Calculated properties

WS2 (tungsten disulfide), vanadium substituting for tungsten in a sheet, biaxial strain ε_∥ = +0.5%, V doping level 14.3% by GGA-PBEsol -> vertical distance between the top and bottom atoms 3.122 Å, average distance from the dopant site to its 6 nearest neighbors 2.347 Å, ΔA_atom/A_atom 0.000 %
MnZnTe2 in R3m, neutral Te vacancy (next to 3 Mn and 1 Zn), 28-atom cell, from the pure elements by MACE-MPA-0 (machine-learned potential) (remark: not the ground state) -> formation energy E_f 3.57 eV
C16 NiZr2 in I4/mcm, (101)-oriented surface, slab thickness = 8.2 Å by r²SCAN (remark: doubtful: it includes the strain energy of another functional's geometry) -> surface energy 1.86 J/m2
Al5ScN6 in R3, zinc substituting for scandium (Zn_Sc), sublattice concentration 1/4 by LDA -> calculated max. energy gap near E_F 3.619 eV, calculated energy gap between occupied and unoccupied states 0.039 eV
VZrC2 in P4/mmm, (110)-oriented surface, slab thickness = 8.9 Å by GGA-PBE -> E_vac − E_F 3.54 eV
SnPdTh in F-43m, (110)-oriented surface, slab thickness = 9.5 Å by HSE -> calculated minimum direct band gap 0.475 eV
Si5C3 in Cm, (010)-oriented surface, slab thickness = 4.8 Å by GGA-PBEsol -> mean nearest-neighbour (NN) spacing 1.802 Å, separation of the film's two opposite outermost atomic planes 4.503 Å, closest atom–atom distance 1.376 Å
Ta2O5 (tantalum pentoxide) in Cmmm, (010)-oriented surface, slab thickness = 19.5 Å by GGA-PBE -> ionisation energy 5.58 eV
Al2AsBi in R3m, (11-20)-oriented surface, slab thickness = 8.5 Å by r²SCAN -> calculated minimum direct band gap 1.347 eV
SnTi2Sr2BaO9 in P3m1 by GGA-PBE -> average electronic part of the relative permittivity 5.464, zero-frequency electronic refractive index (directional average) 2.337, birefringence (n_e − n_o) -0.025
YB2C2 in P4/mbm by PET-MAD-S 1.6 (machine-learned potential) -> Voigt–Reuss–Hill shear modulus 104.1 GPa, Young's modulus (Voigt–Reuss–Hill average) 261.3 GPa, C11 451.6 GPa, C12 212.7 GPa, C13 71.99 GPa, C33 193.0 GPa; vs experiment: shear modulus 87 GPa (polycrystal), Young's modulus 207 GPa (polycrystal)
ZnAl2O4 spinel in Fd-3m, neutral H interstitial, 28-atom cell by GGA-PBEsol -> total spin magnetic moment of the cell 1 μ_B
AuInO2 in R-3m, neutral Au interstitial, 28-atom cell by LDA -> density of electronic states g(E) within roughly 0.4 eV on either side of the Fermi level 0.080 states/eV per atom
double perovskite ReLiBa2O6 in Fm-3m by GGA-PBEsol -> heat of formation -2.46 eV per atom
NaAlSSe in R3m, (11-20) surface, 9.0 Å film by PBE0@PBE -> calculated minimum direct band gap 3.637 eV
Al3GaO6 in R3, neutral gallium on the aluminum site (Ga_Al) (site 2 of 3), 40-atom supercell, referenced to the pure elements by GGA-PBEsol -> formation energy E_f 3.06 eV
alpha-Sn in Fd-3m, (001) surface, 6.6 Å film, hydrogen-capped by GGA-PBE -> film thickness t between the outermost non-hydrogen atom centers 4.849 Å, smallest separation between two non-hydrogen atoms 2.848 Å
RuB2 (ruthenium diboride) in Pmmn, silver substituting for ruthenium (Ag_Ru), sublattice concentration 1/16 by optB88-vdW (remark: doubtful: it includes the strain energy of another functional's geometry) -> ΔE_sub 4.47 eV
TiZrBa2O6 in P4mm, neutral barium on the zirconium site (Ba_Zr), 40-atom supercell, referenced to the pure elements by r2SCAN+D3(BJ)-ATM (remark: doubtful) -> formation energy E_f 10.71 eV
rucklidgeite (PbBi2Te4) in R-3m by r²SCAN -> calculated minimum direct band gap 0.698 eV
Ca2CuO3 (dicalcium cuprate) in Immm, (001)-oriented surface, slab thickness = 6.0 Å by GGA-PBEsol -> surface energy 0.86 J/m2
Mg2C2O3S3 in C2, nitrogen substituting for oxygen (N_O) (3-fold site), sublattice concentration 1/9 by PBE0@PBE -> calculated max. energy gap near E_F 2.453 eV, calculated energy gap between occupied and unoccupied states 2.129 eV, total spin magnetic moment of the cell 1 μ_B, maximum local spin moment 0.189 μ_B
CoVSi in F-43m, (110)-oriented surface, slab thickness = 7.7 Å by GGA-PBE -> E_vac − E_F 4.38 eV
LiI in Fm-3m, (001) surface, 14.8 Å film by RPBE -> ionisation energy 5.80 eV; vs experiment: LiI (Fm-3m): ionisation energy 7.3 eV (photoemission threshold)
Heusler SnMnNi2 by GGA-PBEsol -> net magnetic moment μ 1.04 μB per atom; vs experiment: saturation moment per atom 1.02 μB
willemite-II Si3N4 in I-43d, Sb substituting for Si, 8.33% Sb by RPBE (remark: doubtful: the moment doesn't fit the electron count, so bands are partly filled on this k-mesh) -> total spin magnetic moment of the cell 0.894 μ_B, maximum local spin moment 0.156 μ_B
NbTaC in P3m1, (11-20) surface, 7.8 Å film by GGA-PBE -> mean nearest-neighbour (NN) spacing 2.125 Å, separation of the film's two opposite outermost atomic planes 6.125 Å, closest atom–atom distance 2.087 Å
Sc2LuN3 in P-3m1, (10-10)-oriented surface, slab thickness = 5.6 Å by GGA-PBEsol -> mean nearest-neighbour (NN) spacing 2.012 Å, separation of the film's two opposite outermost atomic planes 4.153 Å, closest atom–atom distance 1.972 Å
t-barium tetrafluorostannate, indium substituting for tin (In_Sn), sublattice concentration 1/4 by HSE06@PBE -> calculated max. energy gap near E_F 1.577 eV, calculated energy gap between occupied and unoccupied states 1.396 eV, total spin magnetic moment of the cell 1 μ_B, maximum local spin moment 0.254 μ_B
α-LiAlO2 in R-3m, (11-20) surface, 14.0 Å film by r²SCAN -> calculated minimum direct band gap 4.282 eV
phenacite-type germanium nitride, (0001)-oriented surface, slab thickness = 4.6 Å by HSE06@PBE -> calculated energy gap 1.54 eV
Bi2Sb2S3Se3 in Cm by PBE+D3(BJ) -> calculated energy gap 0.32 eV